Mg2Zn2SSe3 (space group P3m1) was studied in DFT-LDA, where its theoretical largest energy gap near the Fermi level equals 1.849 eV and its theoretical HOMO-LUMO gap equals 1.849 eV. Within DFT (PBE), Li2PdP2O7 (space group Imma) is found to have a theoretical largest energy gap near the Fermi level of 2.210 eV and a theoretical HOMO-LUMO gap of 0.827 eV. Within optB88-vdW, a neutral Cd vacancy (site 4 of 6) in Cd3SSe2 (space group Cm) (36-atom cell) (remark: doubtful: the moment doesn't fit the electron count, so bands are partly filled on this k-mesh) is found to have a theoretical largest energy gap near the Fermi level of 0.664 eV and a theoretical HOMO-LUMO gap of 0.000 eV. B6P (space group R-3m, #166) was studied in r²SCAN0, where its theoretical largest energy gap near the Fermi level equals 4.051 eV and its theoretical HOMO-LUMO gap equals 4.051 eV. Measurements on it find a band gap of 3.4 eV (rhombohedral, 298 K, indirect). Within HSE06@PBE, S substituting for Te in rock-salt CaTe (space group Fm-3m) (1 in 16) is found to have a theoretical largest energy gap near the Fermi level of 2.478 eV and a theoretical HOMO-LUMO gap of 2.478 eV. In experiments on undoped CaTe (Fm-3m), the optical gap is 4.1 eV. ZnMgO2 (space group P3m1, #156) was studied in r²SCAN0, where its theoretical largest energy gap near the Fermi level equals 4.423 eV and its theoretical HOMO-LUMO gap equals 4.423 eV. When ZnMgO2 (alloy, P63mc) is measured, the band gap is 4.5 eV (film). monoclinic TaLaO4 was studied in HSE03, where its theoretical largest energy gap near the Fermi level equals 4.692 eV and its theoretical HOMO-LUMO gap equals 4.692 eV. A neutral Se vacancy in TlBiSeTe (space group R3m) (28-atom cell) was studied in HSE06 hybrid DFT, where its theoretical largest energy gap near the Fermi level equals 0.702 eV and its theoretical HOMO-LUMO gap equals 0.702 eV. GeSi2O6 (space group C2) was studied in HSE06@PBE, where its theoretical largest energy gap near the Fermi level equals 6.477 eV and its theoretical HOMO-LUMO gap equals 6.477 eV. Within HSE06 hybrid DFT, Ti_Hf⁰ in TiHfO4 (space group Pmc21, #26) (24-atom supercell) is found to have a theoretical largest energy gap near the Fermi level of 4.080 eV and a theoretical HOMO-LUMO gap of 4.080 eV. As measured, TiHfO4 (orthorhombic, Pbcn) has an optical gap of 3.42 eV (film, annealed, indirect allowed transition, XPS Hf:Ti 0.38:0.62, optical absorption). Va_Ag⁰ (next to 7 Ag and 3 Se) in Ag3KSe2 (space group C2/m, #12) (36-atom supercell) was studied in rSCAN, where its theoretical largest energy gap near the Fermi level equals 0.438 eV and its theoretical HOMO-LUMO gap equals 0.000 eV. In the lab, undoped Ag3KSe2 (C2/m) shows a band gap of 1.0 eV (powder, UV-vis spectroscopy). GaIn2P3 (space group P3m1, #156) was studied in vdW-DF-cx, where its theoretical largest energy gap near the Fermi level equals 0.643 eV and its theoretical HOMO-LUMO gap equals 0.643 eV. Within HSE06 hybrid DFT, MgCdHg3S5 (space group Imm2) is found to have a theoretical largest energy gap near the Fermi level of 1.347 eV and a theoretical HOMO-LUMO gap of 1.347 eV. Zr_i⁰ in ZrHfO4 (space group P-4m2, #115) (24-atom supercell) was studied in HSE06@PBE, where its theoretical largest energy gap near the Fermi level equals 3.079 eV and its theoretical HOMO-LUMO gap equals 1.667 eV. Within mBJ, SnMgN2 (space group R3m, #160) is found to have a theoretical largest energy gap near the Fermi level of 0.684 eV and a theoretical HOMO-LUMO gap of 0.684 eV. When SnMgN2 (alloy, Fm-3m) is measured, the band gap is 2.3 eV. A neutral O vacancy (next to 4 Zn) in MgCdZn2O4 (space group P3m1) (32-atom cell) was studied in DFT (PBEsol), where its theoretical largest energy gap near the Fermi level equals 0.476 eV and its theoretical HOMO-LUMO gap equals 0.476 eV. Within HSE06@PBE, GaBiO3 (space group R3c, #161) is found to have a theoretical largest energy gap near the Fermi level of 4.162 eV and a theoretical HOMO-LUMO gap of 4.162 eV. SnHfGe2O8 (space group C222, #21) was studied in DFT (PBEsol), where its theoretical largest energy gap near the Fermi level equals 1.784 eV and its theoretical HOMO-LUMO gap equals 1.784 eV. Sb_S (next to 3 Sn) in Sn3HfS8 (space group R-3m, #166) (1-in-32 replacement) was studied in HSE06 hybrid DFT, where its theoretical largest energy gap near the Fermi level equals 0.644 eV, its theoretical HOMO-LUMO gap equals 0.644 eV, its total spin moment m_s of the cell equals 1 μB and its maximum spin magnetic moment on a single atom equals 0.245 μB. HfTi3O8 (space group Immm) was studied in AM05, where its theoretical largest energy gap near the Fermi level equals 1.982 eV and its theoretical HOMO-LUMO gap equals 1.982 eV. InGaAl2N4 (space group Pm) was studied in DFT (PBEsol), where its theoretical largest energy gap near the Fermi level equals 1.818 eV and its theoretical HOMO-LUMO gap equals 1.818 eV. Va_Zr⁰ in ZrCaO3 (space group P3m1, #156) (+2% biaxial epitaxial strain on (0001) (ordered-phase indexing), 30-atom simulation cell) was studied in HSE06@PBE, where its theoretical largest energy gap near the Fermi level equals 2.724 eV, its theoretical HOMO-LUMO gap equals 1.953 eV, its total spin moment m_s of the cell equals 2 μB and its maximum spin magnetic moment on a single atom equals 0.492 μB. Cd_Sc (site 1 of 2) in Sc3GaO6 (space group R-3, #148) (1-in-12 replacement) was studied in HSEsol, where its theoretical largest energy gap near the Fermi level equals 5.245 eV, its theoretical HOMO-LUMO gap equals 0.000 eV, its total spin moment m_s of the cell equals 1 μB and its maximum spin magnetic moment on a single atom equals 0.115 μB. Zn4CdMg3S8 (space group Pm, #6) was studied in PBEsol+D3, where its theoretical largest energy gap near the Fermi level equals 2.060 eV and its theoretical HOMO-LUMO gap equals 2.060 eV.